DFT results

compound & space group & case & functional & remark & result & measured \\
\hline
vacancy-ordered double perovskite PtCs₂Cl₆ & Fm-3m & - & PBEsol & - & calculated smallest direct gap 1.925 eV & optical gap 2.16 eV (powder) \\
SrCaZr$_2$O$_6$ & I$\bar{4}$2m, no. 121 & - & LDA & - & volume 13.0 Å³ per atom & - \\
Ca$_2$Zn$_3$Se$_2$Te$_3$ & R3m, no. 160 & - & PET-OMAD-S (machine-learned potential) & without LO-TO splitting & highest zone-center phonon frequency 266 cm⁻¹ & - \\
ordered Ge$_{0.25}$Si$_{0.75}$O$_2$ & C2/m, no. 12 & - & PBE & - & mean electron effective mass 0.40 electron masses & - \\
Fe3Co4PtNi4 & Pmm2 & - & SevenNet-0 (machine-learned potential) & - & formation energy -0.05 eV per atom & - \\
AlNbO$_4$ & Cmmm, no. 65 & +1% uniaxial strain along [001] & PBE & - & lowest optical phonon at the zone centre (negative if imaginary) -109.4 cm⁻¹ & - \\
Zr$_2$Si$_2$SO$_7$ & Cm, no. 8 & - & SCAN & - & calculated band gap 3.33 eV & - \\
Mg$_2$Cd$_3$Zn$_3$O$_8$ & P3m1, no. 156 & -1.2% biaxial strain in the (11-20) plane & PBEsol & doubtful: the gap is so narrow that the bands may be inverted & mean electron effective mass 0.13 electron masses & - \\